{"formula": "Pd2S3Cl", "sg": "C2/m", "xc": "DFT-HSE06", "calculated least direct gap [eV]": 1.46}
{"formula": "ZrSiS₄", "sg": "I4̄2m", "xc": "DFT-HSE06", "calculated least direct gap [eV]": 2.09}
{"formula": "Cu₂TiBr₆", "sg": "C2/m", "xc": "DFT-HSE06", "calculated least direct gap [eV]": 1.75}
{"formula": "Cs₂SeCl₆ (cesium hexachloroselenate)", "sg": "Fm3̄m", "xc": "DFT-HSE06", "calculated least direct gap [eV]": 3.50}
{"formula": "BaLu₂S₄", "sg": "Cmcm", "xc": "DFT-HSE06", "calculated least direct gap [eV]": 2.42}
{"formula": "alpha-zinc diphosphide", "xc": "DFT-HSE06", "calculated least direct gap [eV]": 2.30, "density [g/cm³]": 3.53, "energy above competing phases [meV/atom]": -116, "expt.": "smallest direct gap 2.46 eV (at an unstated temperature), density 3.51 g/cm³ (tetragonal)"}
{"formula": "Ba3Pb3V4O16", "sg": "R-3m", "xc": "DFT-r2SCAN", "calculated least direct gap [eV]": 3.67}
{"formula": "CsZnAsSe₄", "sg": "I4̄", "xc": "DFT-r2SCAN", "calculated least direct gap [eV]": 1.93}
{"formula": "(C₃H₃N₃)₂(I₂)", "sg": "P1̄", "xc": "DFT-HSE06", "calculated least direct gap [eV]": 3.72}
{"formula": "Sr₂GaTaO₆ (strontium gallium tantalate)", "sg": "I4/m", "xc": "r²SCANh", "calculated least direct gap [eV]": 5.51, "density [g/cm³]": 7.12, "energy above competing phases [meV/atom]": -37}
{"formula": "Mg₅Si₂Te", "sg": "P4/nmm", "xc": "DFT-HSE06", "calculated least direct gap [eV]": 0.93}
{"formula": "InSeCl (indium selenide chloride)", "sg": "P3m1", "xc": "DFT-HSE06", "calculated least direct gap [eV]": 2.53}